{"formula": "Sn₂CO₆", "sg": "C2", "xc": "LDA", "Voigt–Reuss–Hill shear modulus [GPa]": 18.74, "Hill Young's modulus EH [GPa]": 50.31, "isotropic Poisson ratio (VRH)": 0.342, "aggregate compressional wave velocity VP [km/s]": 3.798, "isotropic aggregate VS [km/s]": 1.860}
{"formula": "Mg₅ZnSe₆", "sg": "Cmmm", "xc": "mBJ", "orientationally averaged effective hole mass (harmonic average) [mₑ]": 0.590}
{"formula": "CoAuNi₂Si₄", "sg": "Pm", "xc": "GFN1-xTB (tight binding)", "remark": "doubtful: it relaxed to a cell whose proportions differ from the given one's by over 8%", "atomic volume [Å3/atom]": 14}
{"formula": "TiO₂-B", "case": "under 6 GPa pressure", "xc": "GGA-PBE", "length of lattice vector a [angstrom]": 12.14, "b-axis lattice constant [angstrom]": 3.721, "c-axis length [angstrom]": 6.551, "density [g cm⁻³]": 3.750, "avg. NN distance rNN [angstrom]": 1.847, "shortest bond length from O to its first coordination sphere [angstrom]": 1.763, "experiment": "TiO2 (C2/m): a = 12.197, b = 3.754, c = 6.535 Å (on the paper's own axes); TiO2 (TiO2(B), monoclinic, C2/m) at ambient pressure: density = 3.73 g/cm³"}
{"formula": "Ga₂O₃", "sg": "R3m", "case": "using the Al₂O₃ cell parameters", "xc": "GGA-PBEsol", "remark": "without LO-TO splitting", "highest optical phonon frequency at Γ [cm⁻¹]": 865, "experiment": "unstrained Ga2O3 (β, C2/m): highest zone-centre phonon = 772 cm⁻¹ (298 K, Ag(10), highest Raman-active mode)"}
{"formula": "α-CoSO₄", "case": "FM ordering", "xc": "r²SCAN+rVV10", "net spin moment [μ_B/atom]": 0.5}
{"formula": "CdSnSi₂O₆", "sg": "C2/c", "case": "(001) in-plane biaxial strain of +1.2%", "xc": "GGA-PBEsol", "orientationally averaged effective hole mass (harmonic average) [mₑ]": 1.291, "strain energy Es [meV/atom]": 1.617, "⟨σ∥⟩ (tension positive) [GPa]": 1.926}
{"formula": "LiCo₂BiO₄", "sg": "P4/nmm", "xc": "PBE+U", "atomic volume [Å3/atom]": 13}
{"formula": "HfTaC2", "sg": "P4/mmm", "xc": "GGA-PBEsol", "E_form [eV atom⁻¹]": -0.9}
{"formula": "TiSiC₂", "sg": "P3m1", "case": "(0001) in-plane biaxial strain of +2%", "xc": "AM05", "theoretical lowest direct bandgap [eV]": 1.356}
{"formula": "Gd3AuB4", "sg": "Immm", "xc": "PBE+U", "length of lattice vector a [angstrom]": 3.932, "b-axis lattice constant [angstrom]": 5.016, "c-axis length [angstrom]": 13.78}
{"formula": "YSc₂Ga₂N₅", "sg": "R3̄m", "xc": "MACE-MPA-0 (machine-learned potential)", "atomic volume [Å3/atom]": 11}
{"formula": "MgO", "case": "(111) in-plane biaxial strain of +0.8%", "xc": "HSE06@PBE", "theoretical lowest direct bandgap [eV]": 6.058, "experiment": "unstrained MgO (Fm-3m): band gap = 7.7 eV (direct, optical)"}
{"formula": "ordered Mg₀.₅Zn₀.₅Ga₂O₄", "sg": "F4̄3m", "xc": "GGA-PBEsol", "E_form [eV atom⁻¹]": -2.1}
{"formula": "Sn₂CSiO₈", "sg": "Cmmm", "xc": "GGA-PBE", "atomic volume [Å3/atom]": 12}
{"formula": "MgMn₅S₃Se₃", "sg": "P3m1", "case": "(101̄0) in-plane biaxial strain of +1.5%", "xc": "GGA-PBE", "remark": "doubtful: the gap is so narrow that the bands may be crossed or inverted", "theoretical electronic band gap [eV]": 0.1}
{"formula": "Li2ClI", "sg": "R-3m", "case": "-3.6% biaxial strain in the (10-10) plane", "xc": "PET-MAD-S 1.6 (machine-learned potential)", "strain energy Es [meV/atom]": 8.630, "⟨σ∥⟩ (tension positive) [GPa]": -1.822}
{"formula": "Hf₂TiN₃", "sg": "P3̄m1", "xc": "WC", "electronic DOS in a window of about ±0.2 eV centered on the Fermi energy [states/eV per atom]": 0.352}
{"formula": "Ta₂MoLi", "sg": "Fm3̄m", "xc": "GGA-PBEsol", "E_form [eV atom⁻¹]": 0.2}
{"formula": "CuAu-type In₀.₅Ga₀.₅P", "case": "using the InAlP₂ cell parameters", "xc": "GGA-PBE", "orientationally averaged effective hole mass (harmonic average) [mₑ]": 0.150}
{"formula": "W₂MoReS₈", "sg": "Pmm2", "case": "(010) in-plane biaxial strain of +0.75%", "xc": "GGA-PBE", "electronic DOS in a window of about ±0.4 eV centered on the Fermi energy [states/eV per atom]": 0.234}
{"formula": "RuCoNiSi₆", "sg": "I4mm", "xc": "GGA-PBE", "atomic volume [Å3/atom]": 14}
{"formula": "MoCrO₄", "sg": "Cmm2", "case": "[100] axis strained uniaxially by +2%", "xc": "GGA-PBE", "maximum first-shell O–neighbour separation r_max [angstrom]": 2.005, "mean lateral strain ε_lat [%]": -0.441}
{"formula": "SiBr₄", "sg": "P4̄3m", "xc": "r²SCAN+D3(BJ)", "remark": "doubtful", "atomic volume [Å3/atom]": 35, "experiment": "SiBr4 (P21/c): volume = 33.91 Å³/atom (147 K, diffraction)"}
{"formula": "VNbN2", "sg": "P-6m2", "xc": "GGA-PBEsol", "density [g cm⁻³]": 7.463, "avg. NN distance rNN [angstrom]": 2.109, "length of lattice vector a [angstrom]": 2.837, "c-axis length [angstrom]": 5.486, "average distance from the V site to its 6 nearest neighbors [angstrom]": 2.080}
{"formula": "BaSnHfZrO₆", "sg": "R3m", "xc": "MACE-MPA-0 (machine-learned potential)", "Voigt–Reuss–Hill shear modulus [GPa]": 59.31, "Hill Young's modulus EH [GPa]": 154.4, "elastic stiffness constant C11 [GPa]": 235.7, "elastic stiffness constant C12 [GPa]": 95.23, "elastic stiffness constant C13 [GPa]": 78.06, "elastic stiffness constant C33 [GPa]": 201.5}
{"formula": "AlB2-type MgB2", "sg": "P6/mmm", "case": "at 9 GPa", "xc": "PW91", "atomic volume [Å3/atom]": 9, "experiment": "MgB2 (P6/mmm) at ambient pressure: volume = 9.68 Å³/atom (diffraction)"}
{"formula": "ZrGe", "sg": "Fm3̄m", "xc": "SCAN", "electronic DOS in a window of about ±0.2 eV centered on the Fermi energy [states/eV per atom]": 0.226, "⟨vF⟩ [10⁵ m/s]": 4.898}
{"formula": "Co₂HfSi₂", "sg": "I4/mmm", "case": "uniaxial ε_[001] = +2.4%, ε⊥ = 0", "xc": "GGA-PBEsol", "electronic DOS in a window of about ±0.2 eV centered on the Fermi energy [states/eV per atom]": 0.485, "strain energy Es [meV/atom]": 7.822, "stress along the uniaxial loading direction (positive for tension) [GPa]": 8.106}
{"formula": "Mg₃SbBi", "sg": "P3m1", "case": "(0001) in-plane biaxial strain of -1.6%", "xc": "MACE-MPA-0 (machine-learned potential)", "strain energy Es [meV/atom]": 3.283, "⟨σ∥⟩ (tension positive) [GPa]": -1.203}
{"formula": "ordered Si₀.₅Ge₀.₅C₂P₄", "sg": "P4̄3m", "xc": "PET-OMAD-S (machine-learned potential)", "E_form [eV atom⁻¹]": 1.4}
{"formula": "Sr2ScBiO6", "sg": "C2/c", "xc": "SevenNet-l3i5+D3(BJ) (machine-learned potential)", "remark": "without LO-TO splitting", "highest optical phonon frequency at Γ [cm⁻¹]": 699}